Simulation summary

La3Mg2Ga9 (Immm) | r2SCAN (remark: metallic, and in good metals electrons carry most of the heat) | bulk modulus divided by modulus of rigidity 1.53 | compressional wave velocity 4.51 km/s | S-wave velocity VS 2.67 km/s | average sound speed v_avg 2.95 km/s | Debye temperature (ΘD) 319 K | amorphous limit of the lattice thermal conductivity 0.72 W/(m·K)
orthorhombic InNbO₄ (indium niobium oxide) (Pnc2) | r2SCAN | bulk modulus divided by modulus of rigidity 2.55 | compressional wave velocity 6.38 km/s | S-wave velocity VS 3.24 km/s | average sound speed v_avg 3.63 km/s | Debye temperature (ΘD) 470 K | amorphous limit of the lattice thermal conductivity 1.4 W/(m·K)
tetragonal Mg-Zr-Pt-Bi compound MgZrPt₂Bi₂ (I-42d) | r2SCAN (remark: metallic, and in good metals electrons carry most of the heat) | bulk modulus divided by modulus of rigidity 2.45 | compressional wave velocity 3.84 km/s | S-wave velocity VS 1.97 km/s | average sound speed v_avg 2.21 km/s | Debye temperature (ΘD) 232 K | amorphous limit of the lattice thermal conductivity 0.54 W/(m·K)
monoclinic C₆H₄Br₂ (P2₁/c) | r2SCAN+rVV10 | bulk modulus divided by modulus of rigidity 2.11 | compressional wave velocity 2.71 km/s | S-wave velocity VS 1.46 km/s | average sound speed v_avg 1.63 km/s | Debye temperature (ΘD) 205 K | amorphous limit of the lattice thermal conductivity 0.56 W/(m·K)
monoclinic GaPSe₄ (P2₁/c) | r2SCAN+rVV10 | bulk modulus divided by modulus of rigidity 2.16 | compressional wave velocity 2.52 km/s | S-wave velocity VS 1.35 km/s | average sound speed v_avg 1.51 km/s | Debye temperature (ΘD) 151 K | amorphous limit of the lattice thermal conductivity 0.33 W/(m·K)
Li2Ni12P7 (P-6) | r2SCAN (remark: metallic, and in good metals electrons carry most of the heat) | bulk modulus divided by modulus of rigidity 3.28 | compressional wave velocity 6.09 km/s | S-wave velocity VS 2.84 km/s | average sound speed v_avg 3.19 km/s | Debye temperature (ΘD) 420 K | amorphous limit of the lattice thermal conductivity 1.3 W/(m·K)
orthorhombic Sr-Ca-Ag compound SrCaAg₃ (Cmcm) | r2SCAN (remark: metallic, and in good metals electrons carry most of the heat) | bulk modulus divided by modulus of rigidity 2.52 | compressional wave velocity 3.32 km/s | S-wave velocity VS 1.69 km/s | average sound speed v_avg 1.89 km/s | Debye temperature (ΘD) 188 K | amorphous limit of the lattice thermal conductivity 0.42 W/(m·K)
orthorhombic Fe₃B₂ (iron boride) (Immm) | r2SCAN (remark: metallic, and in good metals electrons carry most of the heat) | bulk modulus divided by modulus of rigidity 1.82 | compressional wave velocity 7.36 km/s | S-wave velocity VS 4.15 km/s | average sound speed v_avg 4.62 km/s | Debye temperature (ΘD) 662 K | amorphous limit of the lattice thermal conductivity 2.0 W/(m·K)
monoclinic C₉H₁₈S₂Te (P2₁) | r2SCAN+rVV10 | bulk modulus divided by modulus of rigidity 2.40 | compressional wave velocity 3.22 km/s | S-wave velocity VS 1.66 km/s | average sound speed v_avg 1.86 km/s | Debye temperature (ΘD) 262 K | amorphous limit of the lattice thermal conductivity 0.81 W/(m·K)
monoclinic LiNb₃O₈ (lithium niobium oxide) (P2₁/c) | r2SCAN | bulk modulus divided by modulus of rigidity 1.74 | compressional wave velocity 6.14 km/s | S-wave velocity VS 3.51 km/s | average sound speed v_avg 3.90 km/s | Debye temperature (ΘD) 514 K | amorphous limit of the lattice thermal conductivity 1.4 W/(m·K)
monoclinic CaGeP₂O₈ (C2/m) | r2SCAN | bulk modulus divided by modulus of rigidity 1.40 | compressional wave velocity 7.05 km/s | S-wave velocity VS 4.27 km/s | average sound speed v_avg 4.72 km/s | Debye temperature (ΘD) 622 K | amorphous limit of the lattice thermal conductivity 1.7 W/(m·K)
orthorhombic LaPSe (Pnma) | r2SCAN+rVV10 | bulk modulus divided by modulus of rigidity 1.72 | compressional wave velocity 4.69 km/s | S-wave velocity VS 2.69 km/s | average sound speed v_avg 2.98 km/s | Debye temperature (ΘD) 305 K | amorphous limit of the lattice thermal conductivity 0.66 W/(m·K)
cubic Sr₃BiN (strontium bismuth nitride) (Pm-3m) | r2SCAN+rVV10 | bulk modulus divided by modulus of rigidity 1.19 | compressional wave velocity 4.27 km/s | S-wave velocity VS 2.69 km/s | average sound speed v_avg 2.96 km/s | Debye temperature (ΘD) 290 K | amorphous limit of the lattice thermal conductivity 0.58 W/(m·K)
tetragonal Sr₄SnTe₅ (strontium tin telluride) (I4/mmm) | r2SCAN+rVV10 | bulk modulus divided by modulus of rigidity 1.65 | compressional wave velocity 3.68 km/s | S-wave velocity VS 2.13 km/s | average sound speed v_avg 2.36 km/s | Debye temperature (ΘD) 213 K | amorphous limit of the lattice thermal conductivity 0.40 W/(m·K)
cubic Sc₃Al₅O₁₂ (scandium aluminum oxide) (Ia-3d) | r2SCAN | bulk modulus divided by modulus of rigidity 1.73 | compressional wave velocity 9.43 km/s | S-wave velocity VS 5.39 km/s | average sound speed v_avg 5.99 km/s | Debye temperature (ΘD) 829 K | amorphous limit of the lattice thermal conductivity 2.4 W/(m·K)
Mo8Fe (I4/mmm) | r2SCAN (remark: metallic, and in good metals electrons carry most of the heat) | bulk modulus divided by modulus of rigidity 2.18 | compressional wave velocity 6.43 km/s | S-wave velocity VS 3.43 km/s | average sound speed v_avg 3.83 km/s | Debye temperature (ΘD) 459 K | amorphous limit of the lattice thermal conductivity 1.2 W/(m·K)
tetragonal FeYBN (P4/nmm) | r2SCAN (remark: metallic, and in good metals electrons carry most of the heat) | bulk modulus divided by modulus of rigidity 1.68 | compressional wave velocity 7.06 km/s | S-wave velocity VS 4.07 km/s | average sound speed v_avg 4.52 km/s | Debye temperature (ΘD) 595 K | amorphous limit of the lattice thermal conductivity 1.7 W/(m·K)
hexagonal CaGaSi (calcium gallium silicide) (P-6m2) | r2SCAN (remark: metallic, and in good metals electrons carry most of the heat) | bulk modulus divided by modulus of rigidity 1.39 | compressional wave velocity 5.92 km/s | S-wave velocity VS 3.59 km/s | average sound speed v_avg 3.97 km/s | Debye temperature (ΘD) 425 K | amorphous limit of the lattice thermal conductivity 0.95 W/(m·K)
tetragonal BaAl₂Te₄ (barium aluminum telluride) (P4/nbm) | r2SCAN+rVV10 | bulk modulus divided by modulus of rigidity 1.66 | compressional wave velocity 3.17 km/s | S-wave velocity VS 1.83 km/s | average sound speed v_avg 2.03 km/s | Debye temperature (ΘD) 185 K | amorphous limit of the lattice thermal conductivity 0.35 W/(m·K)
tetragonal Mn₃Pd₁₂Ge (manganese palladium germanide) (P4/mmm) | r2SCAN (remark: metallic, and in good metals electrons carry most of the heat) | bulk modulus divided by modulus of rigidity 3.28 | compressional wave velocity 4.68 km/s | S-wave velocity VS 2.18 km/s | average sound speed v_avg 2.45 km/s | Debye temperature (ΘD) 297 K | amorphous limit of the lattice thermal conductivity 0.83 W/(m·K)
hexagonal ZnTe (zinc telluride) (P6₃mc) | r2SCAN+rVV10 | bulk modulus divided by modulus of rigidity 2.09 | compressional wave velocity 3.88 km/s | S-wave velocity VS 2.10 km/s | average sound speed v_avg 2.34 km/s | Debye temperature (ΘD) 229 K | amorphous limit of the lattice thermal conductivity 0.49 W/(m·K) [experiment: ZnTe (F-43m): longitudinal speed of sound 3.8 km/s (298 K), Debye temperature 220 K (from elastic constants, from measured elastic constants)]
Ba2BiNbO6 (C2/m) | r2SCAN | bulk modulus divided by modulus of rigidity 2.99 | compressional wave velocity 5.24 km/s | S-wave velocity VS 2.52 km/s | average sound speed v_avg 2.83 km/s | Debye temperature (ΘD) 336 K | amorphous limit of the lattice thermal conductivity 0.91 W/(m·K)
orthorhombic NaBaZrF₇ (sodium barium zirconium fluoride) (Pnma) | r2SCAN | bulk modulus divided by modulus of rigidity 2.02 | compressional wave velocity 4.39 km/s | S-wave velocity VS 2.40 km/s | average sound speed v_avg 2.67 km/s | Debye temperature (ΘD) 330 K | amorphous limit of the lattice thermal conductivity 0.88 W/(m·K)
monoclinic La-Pt-Au compound La₈PtAu₂ (C2/m) | r2SCAN (remark: metallic, and in good metals electrons carry most of the heat) | bulk modulus divided by modulus of rigidity 2.71 | compressional wave velocity 2.73 km/s | S-wave velocity VS 1.36 km/s | average sound speed v_avg 1.52 km/s | Debye temperature (ΘD) 144 K | amorphous limit of the lattice thermal conductivity 0.31 W/(m·K)